Calculated properties

Formula  Symmetry  Case  Functional  Remark  Result  experiment
Hf₂ReZn  Fm3̄m, No. 225  -  PET-OMAD-S (machine-learned potential)  -  mean atomic volume 17.3 Å³/atom  -
Pt2GeSi  Pmn21  (100) surface, 5.4 Å film  DFT-PBEsol  -  workfunction 4.85 eV  -
Ga₈Te₂SeS₅  P3m1, No. 156  -  PET-OMat-S+D3(BJ) (machine-learned potential)  -  enthalpy of formation -0.55 eV per atom  -
ordered Ta₀.₅Nb₀.₅Al₃  P4/mmm, No. 123  neutral point defect Nb_Ta, periodic cell with 32 atoms  optB88-vdW  -  N(E) within ~0.4 eV of E_F 0.155 states/eV per atom  -
Zr₂Mo₃WN₆  Cm, No. 8  -  DFT-r2SCAN  -  crystallographic density D_x 9.459 g/cc; average nearest-neighbor distance 2.178 Å; cell parameter a 15.11 Å; unit-cell edge length b 2.965 Å; unit cell dimension c 5.785 Å; conventional unit-cell parameter β 90.21 degrees  -
hafnium dioxide(001) surface  Pbca, No. 61  15.1 Å slab  vdW-DF-cx  -  valence band maximum below the vacuum level 7.13 eV  -
ordered Ta₀.₂₅Nb₀.₇₅P  Pmm2, No. 25  -  DFT-r2SCAN  -  mean atomic volume 16.0 Å³/atom  -
magnesium silicon nitride(112̄0) surface  R3̄m, No. 166  8.5 Å slab  PET-MAD-S 1.6 (machine-learned potential)  -  surface formation energy 2.18 J m-2  -
InGa2AsSb2  P3m1  (11-20) surface, 6.6 Å film  BLYP  -  theoretical energy band gap 0.46 eV  -
AlIn₂Ga₃As₆  P31m, No. 157  -  DFT-PBEsol  -  maximum phonon frequency at Γ (simulation cell) 354.3 1/cm; mixing enthalpy with respect to P3m1 InGaAs₂ and P3m1 AlGaAs₂ -4.198 meV atom⁻¹  -
MgZnSnO4  Imma  Al substituting for Sn, 1 in 4  DFT-PBEsol  doubtful  substitutional energy -1.88 eV  -
ordered Hf₀.₅Zr₀.₅S₂  C2/m, No. 12  -  DFT-PBE  doubtful: it includes the strain energy of another functional's geometry  enthalpy of formation -1.56 eV per atom  -
Al₂CS  R3m, No. 160  neutral point defect V_Al (3-fold site), periodic cell with 28 atoms  DFT-PBEsol  -  theoretical widest gap in the density of states around E_F 0.321 eV; theoretical energy separation between the highest filled and lowest empty states 0.000 eV  -
LaNdH₆  R3̄m, No. 166  point defect Y_Nd, on 1 of 4 sublattice sites  WC  doubtful  N(E) within ~0.4 eV of E_F 0.864 states/eV per atom; spin polarization near the Fermi level 97.30 %  -
Hf2CN  P4/mmm  (110) surface, 4.5 Å film  DFT-PBE  -  workfunction 2.53 eV  -
K2AgSbCl6  Fm-3m  -  DFT-r2SCAN  doubtful: it includes the strain energy of another functional's geometry  enthalpy of formation -1.40 eV per atom  -
A15 Nb₃Si  -  -  DFT (LDA)  -  enthalpy of formation -0.41 eV per atom  -
Ga3AlN4  Pm  neutral N vacancy (site 1 of 4), 32-atom cell, from the pure elements  MACE-MPA-0 (machine-learned potential)  -  ΔE_f 4.51 eV  -
monoclinic tricobalt tetraselenide  -  -  DFT-PBEsol  -  mean atomic volume 15.3 Å³/atom  volume = 16.40 Å³/atom (diffraction)
barium magnesium rhenium oxide  Fm3̄m, No. 225  neutral point defect V_Ba, periodic cell with 30 atoms  DFT-PBE  -  net spin magnetic moment per cell 0.015 Bohr magnetons; highest spin moment of any atom 0.009 Bohr magnetons  -
PbGeCSi  R3m  neutral Si vacancy, 28-atom cell, from the pure elements  AM05  doubtful: it includes the strain energy of another functional's geometry  ΔE_f 1.16 eV  -
AlMo  P2/m  -  revTPSS  -  N(E) within ~0.4 eV of E_F 0.625 states/eV per atom  -
Ga₅P₂As₂Sb(100) surface  I4̄m2, No. 119  4.0 Å slab  DFT-PBEsol  -  theoretical energy band gap 0.75 eV  -
ordered Sb₂Se₁.₅Te₁.₅  Pm, No. 6  two-dimensional structure, 1L nanosheet  PET-OMat-S+D3(BJ) (machine-learned potential)  -  enthalpy of formation -0.09 eV per atom  -